* rhombohedral Y5N in No. 166: r2SCAN meta-GGA volume 26.9 Å³ per atom
* tetragonal Sr3Pb5O8 in No. 107: DFT (PBEsol) onset of strong absorption (10 per μm) 2.275 eV, reflectance at 589 nm 28.38 %, refractive index at 589 nm 3.277, extinction coefficient at 589 nm 0.097, refractive index at 193 nm 1.565, extinction coefficient at 193 nm 1.527
* Fe4PtPdNi2 in Cmmm, at 10 GPa: HSE06 hybrid DFT density of states within about 0.2 eV of the Fermi level 0.321 states/eV per atom, spin polarisation near the Fermi level -42.40 %, largest spin moment on one atom 3.360 μB
* hexagonal MoAl5 in No. 182: r2SCAN+rVV10 density of states within about 0.4 eV of the Fermi level 0.175 states/eV per atom, energy relative to the P321 structure -6.27 meV/atom
* orthorhombic IrF4 (iridium(IV) fluoride) in No. 43: r2SCAN meta-GGA lattice constant a 9.245 Å, lattice constant b 9.733 Å, lattice constant c 5.668 Å, density 6.986 g/cm³, mean distance to the nearest neighbour 1.927 Å, shortest distance from Ir to its first shell of neighbours 1.873 Å [observed: a = 9.25 Å (296 K, X-ray powder diffraction, on the paper's own axes)]
* CaZrWO6 in P312: DFT (PBEsol) mean electronic relative permittivity 4.490, long-wavelength refractive index (mean over directions) 2.119, birefringence (extraordinary less ordinary index) -0.366
* orthorhombic Nb3V in No. 63, uniaxial strain ∥ [001]: -1%: r2SCAN meta-GGA volume 16.8 Å³ per atom
* trigonal Ta3MoN2 in No. 156, ε_biax = -3% in the (0001) plane: r2SCAN meta-GGA lattice constant a 2.976 Å, lattice constant c 10.01 Å, density 14.42 g/cm³, mean distance to the nearest neighbour 2.152 Å, shortest distance from Mo to its first shell of neighbours 2.136 Å, longest distance from Mo to its first shell of neighbours 2.136 Å
* rock-salt SnTe in Fm-3m, +1.5% uniaxial strain along [111]: TM energy relative to the unstrained cell 0.556 meV/atom, uniaxial stress, positive in tension 0.357 GPa
* orthorhombic BaCu2TiS4 in No. 23, at p = 3 GPa: HSE06 hybrid DFT calculated band gap 1.45 eV
* monoclinic HfZrTi2O8 in No. 6: DFT (PBEsol) hole mass (harmonic mean over directions) 1.886 m_e
* orthorhombic F (elemental fluorine) in No. 69, at p = 6 GPa: DFT-LDA volume 9.4 Å³ per atom
* ZrTa2W8 in C2/m: r2SCAN meta-GGA density 17.45 g/cm³, mean distance to the nearest neighbour 2.743 Å, lattice constant a 16.45 Å, lattice constant b 3.198 Å, lattice constant c 7.221 Å, β of the conventional cell 105.4 °
* tetragonal Ti4Cu3 in No. 139: WC density of states within about 0.2 eV of the Fermi level 0.633 states/eV per atom
* tetragonal Fe6AlGe in No. 123: r2SCAN meta-GGA calculated band gap 0.00 eV
* rhombohedral LuBiO3 in No. 161: MACE-MPA-0 (machine-learned potential) shear modulus (Hill average) 35.56 GPa, Young's modulus (Hill average) 93.37 GPa, elastic constant C11 144.4 GPa, elastic constant C12 74.61 GPa, elastic constant C13 45.64 GPa, elastic constant C33 132.6 GPa